Simulation summary

DFT-PBEsol run on AlIn2O6Sc [R3, No. 146], -1% uniaxial strain along [0001] (remark: doubtful) finished: hole mass (harmonic mean over directions) = 2.945 m_e
DFT-PBE run on ordered Na0.5Li0.5Si [C2/c, No. 15] finished: hole mass (harmonic mean over directions) = 1.038 m_e
AM05 run on AlIn2N6Sc3 [P3m1, No. 156] finished: hole mass (harmonic mean over directions) = 0.856 m_e
AM05 run on layered Li2MnO3 [C2/m, No. 12] finished: hole mass (harmonic mean over directions) = 3.394 m_e, largest spin moment on one atom = 2.462 μB; vs observed: ordered moment 2.345 μB (for Mn, 6 K, neutron powder diffraction)
DFT-PBEsol run on HfGe2SiO8 [Cmmm] finished: hole mass (harmonic mean over directions) = 1.681 m_e, shear modulus (Hill average) = 133.3 GPa, Young's modulus (Hill average) = 336.5 GPa, Poisson's ratio (Hill average) = 0.263, longitudinal speed of sound in a polycrystal = 7.795 km/s
PBE+D3+SOC run on ClMg2P [P3m1, No. 156] (remark: doubtful) finished: hole mass (harmonic mean over directions) = 0.464 m_e
DFT-PBEsol run on Hf2O9SnSr3 [P-3m1, No. 164] (remark: doubtful) finished: hole mass (harmonic mean over directions) = 1.162 m_e
DFT-PBEsol run on Cd6S5Se [P3m1, No. 156], +1.6% biaxial strain in the (10-10) plane finished: hole mass (harmonic mean over directions) = 0.331 m_e, energy relative to the unstrained cell = 2.969 meV/atom, mean in-plane stress, positive in tension = 1.280 GPa
DFT-r2SCAN run on CrO3Y [Pnma, No. 62], +2% biaxial strain in the (100) plane, other dimensions held (remark: not the ground state) finished: hole mass (harmonic mean over directions) = 2.709 m_e, largest spin moment on one atom = 2.844 μB, energy relative to the unstrained cell = 11.61 meV/atom, mean in-plane stress, positive in tension = 8.468 GPa; vs observed: unstrained CrO3Y (orthorhombic perovskite, Pnma): ordered moment 3 μB (for Cr, neutron diffraction)
DFT-PBE run on CrF2 [P2_1/c, No. 14], +2.25% uniaxial strain along [100] (remark: doubtful) finished: hole mass (harmonic mean over directions) = 6.284 m_e
DFT-PBE run on Br2GeI2Sn [R3m, No. 160], +1.2% uniaxial strain along [1-100] (remark: doubtful) finished: hole mass (harmonic mean over directions) = 2.164 m_e
DFT-PBEsol run on AlO4P [I-4, No. 82], -2.25% biaxial strain in the (001) plane (remark: doubtful) finished: hole mass (harmonic mean over directions) = 5.417 m_e
DFT-PBE run on AlCu3In2O6 [C2/m, No. 12], +3% biaxial strain in the (001) plane (remark: doubtful) finished: hole mass (harmonic mean over directions) = 1.672 m_e
DFT-PBEsol run on B1 BrRb finished: hole mass (harmonic mean over directions) = 1.333 m_e
DFT-r2SCAN run on N3Sc2Y [Cmcm, No. 63] finished: hole mass (harmonic mean over directions) = 0.364 m_e, shear modulus (Hill average) = 65.30 GPa, Young's modulus (Hill average) = 172.1 GPa
DFT-PBEsol run on Sc2GaN3 [C2/m] finished: hole mass (harmonic mean over directions) = 0.411 m_e
DFT (LDA) run on Cu2O6SnW [R-3, No. 148] (remark: doubtful) finished: hole mass (harmonic mean over directions) = 4.956 m_e
DFT-PBE run on InScO3 [R3c] finished: hole mass (harmonic mean over directions) = 1.806 m_e, shear modulus (Hill average) = 68.12 GPa, Young's modulus (Hill average) = 179.2 GPa, elastic constant C11 = 274.7 GPa, elastic constant C12 = 138.2 GPa
DFT (LDA) run on Ga2AlP2Sb [Imm2] finished: hole mass (harmonic mean over directions) = 0.182 m_e, shear modulus (Hill average) = 44.54 GPa, Young's modulus (Hill average) = 111.7 GPa
GLLB-SC run on AgGaSSe [I2_12_12_1, No. 24], -2% biaxial strain in the (001) plane finished: hole mass (harmonic mean over directions) = 0.335 m_e
DFT-PBE run on O6Pb2SnZr [P4mm, No. 99], -2.4% uniaxial strain along [001] finished: hole mass (harmonic mean over directions) = 0.680 m_e
r2SCAN+D3(BJ) run on vacancy-ordered double perovskite Cl6Cs2Sn, +0.8% uniaxial strain along [001] (remark: doubtful) finished: hole mass (harmonic mean over directions) = 1.708 m_e
DFT (LDA) run on C5Si3Ti2 [R3m, No. 160] finished: hole mass (harmonic mean over directions) = 0.771 m_e
PBE+D3(BJ) run on ordered W0.25Mo0.75S2 [Pmm2, No. 25], +2.4% biaxial strain in the (001) plane, other dimensions held finished: hole mass (harmonic mean over directions) = 0.753 m_e, energy relative to the unstrained cell = 8.564 meV/atom, mean in-plane stress, positive in tension = 3.310 GPa
DFT-PBE run on ordered Hf0.25Ti0.75O2 [Cm, No. 8] finished: hole mass (harmonic mean over directions) = 1.376 m_e
PBE+D3 run on Hg3S2Se [C2, No. 5] finished: hole mass (harmonic mean over directions) = 1.223 m_e, shear modulus (Hill average) = 13.22 GPa, Young's modulus (Hill average) = 33.06 GPa, Poisson's ratio (Hill average) = 0.251, longitudinal speed of sound in a polycrystal = 2.187 km/s
WC run on AlAs finished: hole mass (harmonic mean over directions) = 0.230 m_e
WC run on cubic BAs [F-43m] finished: hole mass (harmonic mean over directions) = 0.229 m_e
DFT (LDA) run on BrKO3 [R3m, No. 160] finished: hole mass (harmonic mean over directions) = 0.775 m_e
rev-vdW-DF2 run on PbSSeSn [Amm2, No. 38], -3% uniaxial strain along [100], other dimensions held finished: hole mass (harmonic mean over directions) = 0.126 m_e, energy relative to the unstrained cell = 6.316 meV/atom, uniaxial stress, positive in tension = -2.546 GPa
PBE+D3(BJ) run on bulk Janus 3R-MoSSe, +1% biaxial strain in the (0001) plane finished: hole mass (harmonic mean over directions) = 0.715 m_e, energy relative to the unstrained cell = 2.619 meV/atom, mean in-plane stress, positive in tension = 2.401 GPa
DFT-PBEsol run on FO2RbS [P2_1/m, No. 11] finished: hole mass (harmonic mean over directions) = 3.889 m_e